Simulation summary

- LuPrSn₆ (P4/mmm): SevenNet-0 (machine-learned potential) volume 26.7 Å³ per atom
- GeSeSn₂Te₂ (P3m1), +0.5% isotropic strain within the (0001) plane: GGA-PBEsol volume 28.0 Å³ per atom
- alpha-quartz silica: Vashishta (force field) volume 12.6 Å³ per atom [experiment: volume = 12.56 Å³/atom (diffraction)]
- CoNiPt₂ (P3m1): EAM (force field) volume 13.0 Å³ per atom
- GePb₃Sn (Cm): r2SCAN meta-GGA volume 36.6 Å³ per atom
- HfVO4 (Cmmm): PET-OMat-S (machine-learned potential) volume 11.5 Å³ per atom
- SiSn (Imm2), +1.2% biaxial strain in the (001) plane: GFN1-xTB (tight binding) volume 27.3 Å³ per atom
- AlIn₃PSb₃ (R3m): DFT-LDA volume 29.9 Å³ per atom